DFT results

When GaAlO3 in Cm (+2% biaxial strain in the (001) plane, other dimensions held) is calculated with DFT-PBEsol, the calculated smallest direct gap is 2.937 eV. Experiment gives GaAlO3 (alloy, R-3c) a band gap of 6.45 eV (film, XPS energy-loss onset).

We ran DFT-r2SCAN on In<sub>4</sub>NP<sub>2</sub>As in No. 160 and found that its calculated band gap is 0.00 eV.

When BiSbSe<sub>2</sub>Te in No. 160 is calculated with DFT (LDA), the formation energy is -0.23 eV per atom.

We ran DFT-PBEsol on a 2D slab of SnPtSe<sub>4</sub> (tin platinum selenide) and found that its lattice constant a is 3.757 Å, its lattice constant b is 6.492 Å, its mean distance to the nearest neighbour is 2.539 Å, its height between the outermost atoms is 3.001 Å, its shortest distance from Sn to its first shell of neighbours is 2.687 Å and its longest distance from Sn to its first shell of neighbours is 2.703 Å.

When W<sub>4</sub>Se<sub>5</sub>Te<sub>3</sub> in No. 156 (-2.25% uniaxial strain along [1-100]) is calculated with PET-OMat-S+D3(BJ) (machine-learned potential), the energy relative to the unstrained cell is 5.296 meV/atom and the uniaxial stress, positive in tension is -3.588 GPa.

When Sn<sub>9</sub>Si<sub>7</sub> (tin silicide) in No. 8 (+3.6% biaxial strain in the (001) plane, other dimensions held) is calculated with DFT-r2SCAN, the energy relative to the unstrained cell is 28.65 meV/atom and the mean in-plane stress, positive in tension is 4.154 GPa.

When PtGeNi<sub>2</sub>Si<sub>4</sub> in No. 10 is calculated with SevenNet-l3i5 (machine-learned potential), the lowest optical phonon at the zone centre (negative if imaginary) is 34.53 cm⁻¹.

When ScGaAl<sub>2</sub>Sb<sub>4</sub> (scandium gallium aluminum antimonide) in No. 8 is calculated with DFT-PBE, the formation energy is -0.19 eV per atom.

We ran DFT-PBEsol on Ba2AlTaO6 in Fm-3m and found that its bulk modulus is 175 GPa.

We ran DFT-PBE on KB2C6 in Amm2 and found that its lattice constant a is 5.468 Å, its lattice constant b is 5.112 Å, its lattice constant c is 9.045 Å, its density is 1.744 g/cm³, its mean distance to the nearest neighbour is 1.637 Å and its shortest distance from B to its first shell of neighbours is 1.519 Å.

We ran MACE-MPA-0+D3(BJ) (machine-learned potential) on SnGeF<sub>8</sub> in No. 12 (-1% uniaxial strain along [010]) and found that its volume is 13.7 Å³ per atom.

When PbCd<sub>4</sub>Se<sub>5</sub> (lead cadmium selenide) in No. 12 is calculated with DFT-PBEsol, the volume is 23.3 Å³ per atom.

When BaSrHf2O6 in P4/mmm (-0.8% biaxial strain in the (110) plane) is calculated with PET-OMAD-S (machine-learned potential), the energy relative to the unstrained cell is 1.855 meV/atom and the mean in-plane stress, positive in tension is -2.680 GPa.

When La3FeAl2O9 in P4/mmm is calculated with revPBE, the magnetic moment is 0.15 μB per atom.

We ran DFT-r2SCAN on Zn<sub>4</sub>Ta<sub>2</sub>O<sub>9</sub> (zinc tantalum oxide) in No. 165 (-1% biaxial strain in the (0001) plane) and found that its electron effective mass is 0.57 electron masses.

We ran r²SCAN0 on BaSrHfTiO<sub>6</sub> in No. 129 and found that its calculated smallest direct gap is 4.396 eV.